Within DFT-r2SCAN, K2Ga4O7 (P-31m, no. 162) is found to have a net magnetic moment of 0.00 μB per atom.
Nb2Au3 (I4/mmm) was studied in DFT-r2SCAN, where its shear modulus equals 56 GPa and its Young's modulus equals 151 GPa.
Ba2Zn2ClF7 (P2_1/m, no. 11) was studied in an estimate of Ce³⁺'s light (PBEsol ΔSCF and a learned potential's force constants, scaled to measurement), where its estimated energy of Ce³⁺'s 5d-4f emission equals 4.16 eV.
Within DFT-r2SCAN, interstitial C in SrPr4Sn15 (P4/mmm) (remark: 4f moments left out) is found to have a binding energy of one added C atom of -2.59 eV, a volume that one added C atom takes up of 15.2 Å³ and a change of the cell's net moment with one C atom added of 0.00 μB.
CaCu3Se3 (R-3, no. 148) was studied in r2SCAN+rVV10, where its calculated band gap equals 0.00 eV.
Rb2MgWO2(PO4)2 (P1, no. 1) was studied in DFT-r2SCAN, where its density equals 4.29 g/cm³, its energy above competing phases equals 6 meV/atom and its cohesive energy equals 5.46 eV/atom.
ZrAs2 (Pnma, no. 62) was studied in DFT-r2SCAN, where its energy of the cheapest swap of two unlike atoms equals 3.24 eV.
Ca2(C2O4)Cl2·2H2O (C2/m, no. 12) was studied in DFT-HSE06, where its calculated band gap equals 5.26 eV.
Within DFT-r2SCAN, Ga(IO3)3 (P6_3, no. 173) is found to have a density of 5.15 g/cm³, an energy above competing phases of -42 meV/atom and a cohesive energy of 3.10 eV/atom.
Within DFT-r2SCAN, Sc3Rh2Hg3 (P-62m, no. 189) is found to have a density of 10.18 g/cm³, an energy above competing phases of 6 meV/atom, a cohesive energy of 3.71 eV/atom and a states at Fermi level of 0.56 per eV per atom.
Within DFT-r2SCAN, PtAg3 (Pm-3m) is found to have a shear modulus of 36 GPa and a Young's modulus of 99 GPa.
Gd3NiSi2 (Pnma, no. 62) was studied in DFT-r2SCAN, where its largest atomic moment equals 7.16 μB, its magnetisation equals 1.93 T, its size of the spin polarisation at Fermi level equals 49 % and its lead of parallel spins over the best other order equals 25 meV per magnetic atom. Experimentally, it has a net moment of 3.6 μB/atom (by magnetisation measurements, on an annealed sample).
Within HSE06 (on a learned potential's structures, which DFT didn't relax again where its forces were small, with any size correction from that potential's own relaxations, and in HSE06's lattice), MnSc2O4 (Fd-3m, no. 227) (ion: Cu, by: interstitial, directions: 1) is found to have a migration barrier for interstitial Cu along the easiest path, by HSE06 of 0.435 eV.
Y3SbO6 (R3) was studied in DFT-r2SCAN, where its formation energy equals -3.13 eV per atom.
AuInSe2 (C2/m, no. 12) was studied in r2SCAN+rVV10, where its net magnetic moment equals 0.00 μB per atom.
Co4Rh (P2_1/m, no. 11) was studied in DFT-r2SCAN, where its formation energy equals 0.02 eV per atom.